DFT results

Formula, Space group, measured, Functional, Remark, Result
Na₂Cd₃Te₄, "P4̄3m, No. 215", -, GGA-PBEsol, -, elastic constant C44 8.31 GPa
NbRh3, Pm-3m, -, GGA-PBEsol, -, elastic constant C44 202.7 GPa
Sr₂RuNbO₆, "P4/mmm, No. 123", -, MACE-MPA-0 (machine-learned potential), -, elastic constant C44 55.48 GPa
HgMg4Te5, I-4, -, PET-OMat-S (machine-learned potential), -, elastic constant C44 14.91 GPa; Poisson's ratio (Voigt–Reuss–Hill average) 0.359; aggregate compressional wave velocity VP 3.249 km/s; polycrystalline transverse sound velocity 1.523 km/s; ΘD (elastic) 156.1 K
L12 ScPt3, Pm-3m, -, LDA, -, elastic constant C44 143.2 GPa; Poisson's ratio (Voigt–Reuss–Hill average) 0.296; aggregate compressional wave velocity VP 4.815 km/s; polycrystalline transverse sound velocity 2.591 km/s; ΘD (elastic) 348.8 K
Fe, "Fm3̄m, No. 225", "Fe (Im-3m): longitudinal speed of sound 5.85 km/s (plate (bulk) velocity), transverse speed of sound 3230 m/s (from measured elastic properties); Fe (α, Im-3m): Poisson's ratio 0.29 (298 K), Debye temperature 470 K", LDA, doubtful, elastic constant C44 284.3 GPa; Poisson's ratio (Voigt–Reuss–Hill average) 0.252; aggregate compressional wave velocity VP 7.983 km/s; polycrystalline transverse sound velocity 4.597 km/s; ΘD (elastic) 715.1 K
AlBi2FeO6, R3, -, PET-OMat-S (machine-learned potential), -, elastic constant C44 47.72 GPa; Poisson's ratio (Voigt–Reuss–Hill average) 0.292; aggregate compressional wave velocity VP 4.825 km/s; polycrystalline transverse sound velocity 2.614 km/s; ΘD (elastic) 377.8 K
Li₂VSe₂, "P4̄m2, No. 115", -, PET-OMat-S (machine-learned potential), -, elastic constant C44 10.26 GPa; Poisson's ratio (Voigt–Reuss–Hill average) 0.332; aggregate compressional wave velocity VP 3.575 km/s; polycrystalline transverse sound velocity 1.792 km/s; ΘD (elastic) 215.4 K
TiMoC, "I4̄m2, No. 119", -, PET-OMat-S (machine-learned potential), -, elastic constant C44 51.17 GPa
Ba₂Sc₂CAs₂, "P6̄m2, No. 187", -, SevenNet-l3i5 (machine-learned potential), -, elastic constant C44 18.43 GPa; Poisson's ratio (Voigt–Reuss–Hill average) 0.352; aggregate compressional wave velocity VP 4.104 km/s; polycrystalline transverse sound velocity 1.963 km/s; ΘD (elastic) 219.4 K
fcc Au, -, "C44 40 GPa (single crystal), melting point 1063 °C (bulk), Poisson's ratio 0.42, longitudinal speed of sound 3.251 km/s, transverse speed of sound 1.19 km/s (polycrystal), Debye temperature 165 K (low-temperature value)", GGA-PBEsol, -, elastic constant C44 35.45 GPa; melting temperature 1086 K; Poisson's ratio (Voigt–Reuss–Hill average) 0.435; aggregate compressional wave velocity VP 3.290 km/s; polycrystalline transverse sound velocity 1.113 km/s; ΘD (elastic) 146.7 K
Cs₃Rb₂Br₂I₃, "I4/mmm, No. 139", -, PET-OMAD-S (machine-learned potential), -, elastic constant C44 2.26 GPa
simple cubic Bi, -, Bi (R-3m): Poisson's ratio 0.33 (isotropic), r2SCAN+D4, -, elastic constant C44 7.47 GPa; Poisson's ratio (Voigt–Reuss–Hill average) 0.329
Zn₅S₂SeTe₂, "I4̄m2, No. 119", -, Stillinger-Weber (force field), -, elastic constant C44 36.25 GPa; Poisson's ratio (Voigt–Reuss–Hill average) 0.329; aggregate compressional wave velocity VP 5.094 km/s; polycrystalline transverse sound velocity 2.570 km/s; ΘD (elastic) 297.4 K
ScGaN₂, "P4/mmm, No. 123", -, GGA-PBE, -, elastic constant C44 148.1 GPa
Hg₃ZnTe₄, "P4̄m2, No. 115", -, AM05, -, elastic constant C44 22.69 GPa; Poisson's ratio (Voigt–Reuss–Hill average) 0.331; aggregate compressional wave velocity VP 2.966 km/s; polycrystalline transverse sound velocity 1.491 km/s; ΘD (elastic) 153.3 K
MnNi₄, "R3̄m, No. 166", -, MEAM (force field), -, elastic constant C44 67.00 GPa; Poisson's ratio (Voigt–Reuss–Hill average) 0.305; aggregate compressional wave velocity VP 5.689 km/s; polycrystalline transverse sound velocity 3.013 km/s; ΘD (elastic) 447.7 K
Mg₃PdCu₈, "P4̄m2, No. 115", -, EAM (force field), -, elastic constant C44 45.44 GPa
SnCd₂Te₃, "I4/mmm, No. 139", -, PET-MAD-S 1.6 (machine-learned potential), -, elastic constant C44 19.58 GPa
VTaCN, "P3m1, No. 156", -, SevenNet-0 (machine-learned potential), -, elastic constant C44 45.61 GPa
GaAlP₂, "P3m1, No. 156", -, MACE-MPA-0 (machine-learned potential), -, elastic constant C44 36.88 GPa; Poisson's ratio (Voigt–Reuss–Hill average) 0.286; Vickers hardness (empirical model) 6.594 GPa; aggregate compressional wave velocity VP 6.805 km/s; polycrystalline transverse sound velocity 3.726 km/s; ΘD (elastic) 448.8 K
fcc Pd, -, "C44 71.37 GPa (single crystal, 293 K, ultrasonic)", r2SCAN+rVV10, -, elastic constant C44 65.87 GPa
SnSF2, P4/mmm, -, PET-OMAD-S (machine-learned potential), -, elastic constant C44 21.51 GPa; Poisson's ratio (Voigt–Reuss–Hill average) 0.260; aggregate compressional wave velocity VP 5.371 km/s; polycrystalline transverse sound velocity 3.058 km/s; ΘD (elastic) 367.4 K
AuAgCd₂, "Fm3̄m, No. 225", -, GGA-PBEsol, -, elastic constant C44 56.80 GPa; Poisson's ratio (Voigt–Reuss–Hill average) 0.421